| Crystal | Space group | System | Method | Remark | Highest zone-center phonon frequency [cm-1] | experimental value |
|---|---|---|---|---|---|---|
| Ta<sub>2</sub>Mg<sub>4</sub>O<sub>9</sub> | P6<sub>3</sub>/m, #176 | - | r2SCAN+D3(BJ)-ATM | without LO-TO splitting | 844 | Ta2Mg4O9 (P-3c1): highest zone-centre phonon 823 cm⁻¹ (powder, 84 K, Raman scattering) |
| tetragonal PtS | - | -0.8% (110) biaxial strain | HSE06 hybrid DFT | without LO-TO splitting | 487 | - |
| HgSb<sub>2</sub>Te<sub>2</sub>Cl<sub>2</sub> | C2/m, #12 | - | r2SCAN meta-GGA | without LO-TO splitting | 175 | - |
| SrBaTe<sub>2</sub> | R3m, #160 | - | MACE-MPA-0 (machine-learned potential) | without LO-TO splitting | 139 | - |
| Cd5Cu | Pmmm | - | DFT (PBEsol) | without LO-TO splitting | 150 | - |
| NaLiAgP | F-43m | - | PET-MAD-S 1.6 (machine-learned potential) | without LO-TO splitting | 277 | - |
| Pd<sub>7</sub>Ti | I4/mmm, #139 | +2.4% biaxial strain parallel to (100), zero out-of-plane strain | EAM (force field) | without LO-TO splitting | 227 | - |
| Al<sub>4</sub>GaN<sub>2</sub>As<sub>3</sub> | I-4m2, #119 | - | DFT (PBEsol) | without LO-TO splitting | 531 | - |
| Ga<sub>3</sub>AlRb<sub>4</sub>Si<sub>2</sub>Ge<sub>2</sub> | Imm2, #44 | uniaxial [001] strain of +1.6% | DFT (PBEsol) | without LO-TO splitting | 421 | - |
| ZnHg<sub>3</sub>Te<sub>4</sub> | Amm2, #38 | at a pressure of 2 GPa | r2SCAN meta-GGA | without LO-TO splitting | 173 | - |
| TaAgO<sub>3</sub> | C2/m, #12 | -0.8% (010) biaxial strain | DFT (PBEsol) | without LO-TO splitting | 918 | - |
| beta-GaS | - | sheared by +1.2% between the [1-100] and [0001] axes | PET-MAD-S 1.6+D3(BJ) (machine-learned potential) | without LO-TO splitting | 365 | unstrained GaS (β, P63/mmc): highest zone-centre phonon 360.7 cm⁻¹ (298 K, A1g mode, Raman) |
| Bi<sub>4</sub>InTl<sub>3</sub>Ba<sub>4</sub> | Cm, #8 | with the lattice vectors of Ba<sub>4</sub>Tl<sub>3</sub>InSb<sub>4</sub> | DFT (PBEsol) | without LO-TO splitting | 120 | - |
| Cu<sub>4</sub>TeSe<sub>5</sub> | I4/m, #87 | - | r2SCAN meta-GGA | without LO-TO splitting | 194 | - |
| Cu3Au-type Ir<sub>3</sub>Nb | - | +3% [111] uniaxial strain, lateral dimensions fixed | r2SCAN meta-GGA | without LO-TO splitting | 173 | - |
| InSc<sub>2</sub>Al | Pmmm, #47 | - | MACE-MPA-0 (machine-learned potential) | without LO-TO splitting | 244 | - |